trigonal Ge₂SnS₂Se (#156) | HSEsol | theoretical E_gap: 0.4 eV
tetragonal BaPdGeSi₂ (#107) | OFR2 | theoretical E_gap: 0.0 eV
tetragonal SrMoSe₄ (#88) | evGW@r2SCAN | theoretical E_gap: 1.6 eV
trigonal TiSi₂C₃ (#156), at 10 GPa | DFT-HSE06 | theoretical E_gap: 2.0 eV
monoclinic Zn₂GaAl₂ (#10), with the lattice vectors of Mg₂GaAl₂ | DFT-HSE06 | theoretical E_gap: 0.0 eV
tetragonal Ge₅Sn (#119) | DFT-HSE06 (remark: doubtful) | theoretical E_gap: 0.2 eV
zinc blende copper monoxide, uniaxial strain ε = -2.4% along [110] | DFT-r2SCAN | theoretical E_gap: 0.0 eV
tetragonal silver bismuth tungstate (#82) | DFT-HSE06 | theoretical E_gap: 3.9 eV
orthorhombic Al₃P₂As (#44), (001) biaxial strain, ε = -0.8% | DD-r2SCANH | theoretical E_gap: 2.3 eV
Sc2InAlN4 (P3m1), at 4 GPa | DSH (remark: doubtful: the cell's symmetry or starting geometry may have kept it from a lower structure) | theoretical E_gap: 3.2 eV
tetragonal CoPt₈ (#139), at 10 GPa | DFT-HSE06 | theoretical E_gap: 0.0 eV
tetragonal BaPtGa (#129) | HISS | theoretical E_gap: 0.0 eV
RuAsTe (P21/c), +5.4% shear strain between [100] and [010] | DFT (LDA) | theoretical E_gap: 0.8 eV
MgIr2Sn2 (P-3m1) | HISS+SOC | theoretical E_gap: 0.0 eV
tetragonal AlTlSb₂ (#122), with the lattice vectors of AlTlBi₂ | DFT-r2SCAN | theoretical E_gap: 0.0 eV
monoclinic Ta₆C₅ (#12) | DFT (LDA) | theoretical E_gap: 0.0 eV
tetragonal BaPt₂As (#122) | BEEF-vdW | theoretical E_gap: 0.0 eV
Ce2O2Te (P-3m1) | HISS (remark: doubtful) | theoretical E_gap: 2.2 eV [measured: Ce2O2Te (I4/mmm): band gap 2.1 eV (powder, diffuse reflectance)]
Y3CuAl5 (P-62m) | DFT-HSE06 | theoretical E_gap: 0.0 eV
monoclinic Sn₂Si₃C₃ (#6), with the lattice vectors of Ge₂Si₃C₃ | DFT-HSE06 | theoretical E_gap: 0.0 eV
cubic CaZn₃ (#221) | DFT (LDA) | theoretical E_gap: 0.0 eV
ZnCdOS (Cc) | SG4 | theoretical E_gap: 0.6 eV
monoclinic InSbTe₃ (#8) | rVV10 | theoretical E_gap: 0.0 eV
orthorhombic silver aluminium oxide (#33) | HISS+SOC | theoretical E_gap: 3.2 eV [measured: band gap 2.95 eV (powder)]
orthorhombic Ge₂CN₄ (#41), with the lattice vectors of Si₂CN₄ | DFT-HSE06 | theoretical E_gap: 5.3 eV
ZrPdZn2 (Imm2) | AM05 | theoretical E_gap: 0.0 eV
monoclinic Sb₄O₂S₂TeSe (#8), uniaxial strain ε = +1% along [010] | HSE06+D3(BJ) | theoretical E_gap: 1.3 eV
rhombohedral La₂PbTiO₆ (#148) | HSE12s | theoretical E_gap: 3.2 eV
Na3AgAu2F6 (C2/m) | GW (G0W0@PBEsol) | theoretical E_gap: 3.5 eV
monoclinic CsKAuP (#11), at 2 GPa | DFT (LDA) | theoretical E_gap: 0.7 eV
tetragonal CaRu₂Sb₂ (#139) | DFT-HSE06 | theoretical E_gap: 0.0 eV
hexagonal TaWN₂ (#174) | r2SCAN+SOC | theoretical E_gap: 0.0 eV